[HSE12s] Co4 Hf1 Nb1 Si4 in Cmmm, +1.6% uniaxial strain along [100]: theoretical band gap = 0.00 eV
[DFT-r2SCAN] Cs2 O5 P2 S1 in Imm2: theoretical band gap = 4.75 eV
[r2SCAN+SOC] Ag1 C1 N1 S1 in R3m, +1.5% uniaxial strain along [1-100], other dimensions held: theoretical band gap = 2.54 eV [experiment: Ag1 C1 N1 S1 (C2/c): band gap 3.4 eV (powder, nanostructure, diffuse reflectance)]
[HSE06+D3(BJ)] Hf1 Te2 in P6_3mc: theoretical band gap = 0.00 eV
[DFT (LDA)] Cu1 O2 Rb1 in Cmcm: theoretical band gap = 0.87 eV
[DD-RSH-CAM] GaAl4PAs4 in Imm2, at 6 GPa: theoretical band gap = 2.22 eV
[mBEEF] cubic Ni4N: theoretical band gap = 0.00 eV
[DFT-HSE06] ordered LaAl0.25Ga0.75 in Cm, +2% biaxial strain in the (001) plane: theoretical band gap = 0.00 eV
[HSE06+D3] CdI2-type CaI2 in P-3m1: theoretical band gap = 4.75 eV [experiment: band gap 6.0 eV]
[HSEsol] Cd2 Pb1 Se1 Te2 in Cm, -1.5% uniaxial strain along [010]: theoretical band gap = 1.83 eV
[DFT-r2SCAN] InGaAl3As5 in R3m: theoretical band gap = 0.94 eV
[DFT-HSE06] Br2 Cl1 I3 Rb2 Zr1 in Cm: theoretical band gap = 2.96 eV
[revPBE0] Pb1 Sn1 Te2 in R3m: theoretical band gap = 1.41 eV
[M06-SX] BeMg3S4 in P-43m: theoretical band gap = 4.78 eV
[DD-r2SCANH] Cl2 Hg1 O2 Sn2 in C2/m: theoretical band gap = 3.60 eV
[DD-r2SCANH] Sr2Hf3O8 in C2/m: theoretical band gap = 7.35 eV
[DFT-HSE06] ordered CdSe0.5Te0.5 in R3m, +1% uniaxial strain along [0001]: theoretical band gap = 1.00 eV
[WC] rutile-type ZrO2: theoretical band gap = 3.55 eV [experiment: ZrO2 (P21/c): band gap 5.5 eV]
[DD-r2SCANH] Be1 Hg3 S3 Te1 in R3m, -0.8% uniaxial strain along [1-100]: theoretical band gap = 1.27 eV
[LC-ωPBE] Ba2 La1 Nb1 O6 in C2/m, +1% uniaxial strain along [100]: theoretical band gap = 10.09 eV
[DFT-HSE06] In4PAs2Sb in P-42m: theoretical band gap = 0.29 eV
[DFT-r2SCAN] NiAs-type BaO in P63/mmc, +2.4% uniaxial strain along [1-100]: theoretical band gap = 2.87 eV [experiment: unstrained BaO (Fm-3m): band gap 3.8 eV]
[DFT-HSE06] Ca2 N4 Se1 Sr6 in R3m: theoretical band gap = 0.72 eV
[DFT-HSE06] Cd1 Hg4 Mg2 S7 in R3m: theoretical band gap = 1.12 eV